Relaxed structures from a DFT study of Ge on Al's site in LaAlO3 (R-3c)

They can include metastable forms and reference structures, such as a clean host or a free molecule. Learned potentials proposed many of the starting structures, and made any amorphous part.

A periodic cell (Al15GeLa16O48, net moment 1 μB), relaxed in DD-RSH-CAM with forces of up to 0.14 eV/Å left:
80
Lattice="-5.3688 3.0997 8.7405 -5.3688 -3.0997 -8.7405 0 -6.1993 8.7405" pbc="T T T"
La -5.371 -3.094 -5.452
Al -2.685 -1.551 -4.369
O -5.205 -4.638 -3.287
O -6.784 -2.456 -3.278
O -4.1 -2.182 -3.262
Al -5.37 -3.1 -2.187
La -5.36 -6.162 -1.096
O -6.638 -4.022 -1.109
O -3.955 -3.743 -1.093
La -8.024 -1.578 -1.09
O -5.535 -1.56 -1.087
La -2.72 -1.565 -1.092
Al -2.684 -4.65 0.001
Al -5.37 -0.001 0.001
O -5.093 -7.654 1.127
O -6.788 -5.586 1.069
O -4.096 -5.214 1.137
O -7.839 -3.123 1.111
La -5.37 -3.101 1.1
O -2.49 -3.074 1.058
O -9.452 -1.037 1.143
O -4.154 -0.933 1.121
O -6.81 -0.61 1.083
O -1.536 -0.574 1.164
Al -5.364 -6.169 2.207
Al -8.027 -1.569 2.207
Al -2.716 -1.56 2.209
O -6.639 -7.16 3.239
O -3.948 -6.793 3.328
La -8.062 -4.657 3.28
O -5.589 -4.652 3.292
La -2.672 -4.66 3.292
O -9.282 -2.503 3.312
O -3.933 -2.525 3.269
O -6.605 -2.151 3.285
O -1.236 -2.176 3.255
O -8.25 0.005 3.268
La -5.37 0.012 3.28
O -2.902 -0.034 3.342
Al -5.37 -3.1 4.372
Al -0.002 -3.102 4.373
Al -2.686 1.549 4.371
O -7.838 -6.168 5.401
O -1.462 -3.694 5.429
O -5.15 -1.548 5.449
O -6.791 0.59 5.413
La -5.367 -6.215 5.46
O -2.488 -6.208 5.477
O -9.502 -4.024 5.486
O -4.135 -4.05 5.46
O -6.806 -3.679 5.473
La -8.07 -1.55 5.459
La -2.679 -1.543 5.464
O -4.103 0.961 5.502
Al -8.026 -4.64 6.534
Al -2.71 -4.63 6.536
Al -5.376 -0.032 6.537
O -9.203 -5.63 7.578
O -6.585 -5.268 7.621
O -1.284 -5.159 7.6
La -5.374 -3.093 7.644
O -2.902 -3.077 7.634
O -6.646 -0.983 7.605
O -5.646 1.459 7.61
O -3.928 -5.588 7.66
O -8.25 -3.128 7.687
O -3.951 -0.612 7.673
Ge -0.001 -6.195 8.739
Al -2.687 -1.549 8.742
La -8.019 -4.637 9.835
O -5.204 -4.638 9.826
La -2.715 -4.626 9.836
O -6.787 -2.459 9.837
La -5.375 -0.027 9.843
O -4.102 -2.177 9.853
Al -5.37 -3.098 10.929
O -6.638 -4.022 12.004
O -3.956 -3.744 12.019
O -5.536 -1.56 12.029
La -5.371 -3.103 14.195
